DFT results

We ran PBEsol on titanite-type CaSi2O5 (space group C2/c) and found that its atomic volume is 10.1 Å³/atom. In the lab, it shows a volume of 10.00 Å³/atom (diffraction).
We ran r²SCAN+rVV10 on C14H4S12 (space group P-1) (at a pressure of 6 GPa) and found that its atomic volume is 12.2 Å³/atom. As measured, C14H4S12 (P-1) at ambient pressure has a volume of 15.67 Å³/atom (292 K, diffraction).
We ran r2SCAN on S1 Sc1 Se1 (space group P-1) and found that its static relative permittivity is 19.8.
When F4 In2 Sn1 (space group I4/mmm) is calculated with rev-vdW-DF2, the theoretical direct gap Eg,dir is 2.160 eV.
When C3 Cr1 Ti1 W1 (space group P-6m2) (P-6m2 site ordering, fraction of unlike pairs = 0%) is calculated with PET-OMat-S (machine-learned potential), the formation energy per atom is -0.11 eV atom⁻¹.
We ran r²SCAN+D3(BJ) on Ag4 Au3 Bi3 Cu2 (space group P3m1) (remark: doubtful) and found that its near-Fermi-level density of states (DOS, window half-width ≈ 0.4 eV) is 0.277 states/eV per atom.
When Cu2 Ga4 V1 Zr1 (space group P4mm) is calculated with PBEsol, the near-Fermi-level density of states (DOS, window half-width ≈ 0.2 eV) is 0.537 states/eV per atom.
When Co1 Pd1 Pt1 Si3 (space group P4mm) (at a pressure of 20 GPa) is calculated with rev-vdW-DF2, the near-Fermi-level density of states (DOS, window half-width ≈ 0.2 eV) is 0.481 states/eV per atom.
We ran HSE06+D3(BJ) on B1 zinc oxide and found that its theoretical Eg is 2.54 eV. In the lab, ZnO (hexagonal) shows a band gap of 3.2 eV (300 K, direct).
We ran DD-r²SCANH on Ca2BiNbO6 (space group C2/m) (-1% uniaxial strain along [010]) and found that its theoretical direct gap Eg,dir is 3.529 eV.
When C16H4Cl4N4 (space group P-1) is calculated with CAM-B3LYP+SOC, the theoretical Eg is 4.92 eV.
When Be1 Hg1 Mg1 S3 (space group Imm2) is calculated with PBEsol, the hole conductivity effective mass (directional harmonic mean) is 0.456 m0 and the median of the optical transition energies is 5.964 eV.
We ran r2SCAN on Al6NP4As (space group P3m1) and found that its transverse sound velocity vt of the polycrystalline aggregate is 3.717 km/s and its elastic Debye temperature θD is 464.1 K.
We ran HSE06 on hexagonal MnNiSi (at a pressure of 3 GPa) and found that its net spin moment is 1.33 μ_B/atom. Experimentally, MnNiSi (Pnma) at ambient pressure has a saturation moment per atom of 0.8733 μB (saturation magnetization).
We ran PBEsol on Ba1 Cu3 O4 (space group Cmmm) and found that its atomic volume is 14.7 Å³/atom. In experiments on it, the volume is 14.97 Å³/atom (diffraction).
When Ag1 Al2 Co2 Cu3 (space group R3m) is calculated with optB88-vdW, the net spin moment is 0.14 μ_B/atom.
When C26H17F2NO4 (space group P-1) (at 6 GPa) is calculated with rVV10, the distance from O to its farthest first-shell neighbor is 1.458 Å and the relative volume change is -18.56 %.
When magnesium hafnate (MgHfO3) (space group P4mm) is calculated with r2SCAN, the ρ_calc is 6.157 g/cm3, the average nearest-neighbor distance is 2.007 Å, the a-axis lattice constant is 3.962 Å, the lattice parameter c is 4.309 Å and the mean bond length between the Hf site and its 5 nearest neighbours is 2.015 Å.
We ran r2SCAN on Cl4 Li2 Mn1 (space group I-42m) ((001) biaxial strain, ε = +0.8%) and found that its theoretical Eg is 4.55 eV.
When defect chalcopyrite cadmium aluminum selenide (space group I-4) is calculated with r2SCAN (remark: doubtful), the hole conductivity effective mass (directional harmonic mean) is 1.118 m0.
We ran PBEsol on As2 K1 Sn2 (space group R-3m) and found that its formation energy per atom is -0.29 eV atom⁻¹.
We ran r²SCAN+D3(BJ) on Mo2 S1 Se3 (space group P3m1) ((0001) biaxial strain, ε = +1.5%) and found that its atomic volume is 20.2 Å³/atom.
We ran HSE06+D3 on C5H8S3 (space group C2/c) and found that its electron effective mass is 2.32 m0.
When Hf1 Nb1 S3 Te1 (space group P3m1) is calculated with PBEsol+DMFT, the maximum long-time d-shell magnetic moment in the paramagnetic phase is 0.271 μB, the largest equal-time local magnetic moment of any d shell is 1.692 μB and the quasi-particle mass in units of the bare band mass is 1.167.
We ran r2SCAN on In1 Ru2 Ti2 (space group P4/mbm) and found that its formation energy per atom is -0.39 eV atom⁻¹.
When Fe5 Ni1 Pd3 Pt1 (space group P4mm) is calculated with SevenNet-l3i5 (machine-learned potential), the wavenumber of the lowest-lying optical phonon at the Brillouin zone centre (negative if imaginary) is 41.32 1/cm.
When HfGeO4 (space group P21/c) is calculated with PBEsol, the formation energy per atom is -2.64 eV atom⁻¹.
We ran PBEsol+DMFT on Cr1 Hf6 Mn8 V1 (space group I4/mmm) and found that its maximum long-time d-shell magnetic moment in the paramagnetic phase is 0.453 μB, its largest equal-time local magnetic moment of any d shell is 2.088 μB and its quasi-particle mass in units of the bare band mass is 1.447.
When B2 Ga2 N3 Sb1 (space group P3m1) is calculated with r²SCAN+rVV10, the atomic volume is 13.6 Å³/atom.
When Mo2CrRuN4 (space group P3m1) (P3m1 order with 9% unlike pairs) is calculated with r²SCAN+rVV10, the atomic volume is 9.6 Å³/atom.
When Hf2 S5 Se1 Sn1 (space group P3m1) is calculated with r²SCAN+rVV10, the formation energy per atom is -1.39 eV atom⁻¹.
When ScP (space group P63/mmc) is calculated with r2SCAN, the near-Fermi-level density of states (DOS, window half-width ≈ 0.2 eV) is 0.120 states/eV per atom, the G_VRH is 69.07 GPa, the Hill-averaged Young's modulus is 168.8 GPa, the c11 is 173.0 GPa, the c12 is 59.94 GPa and the c13 is 52.75 GPa.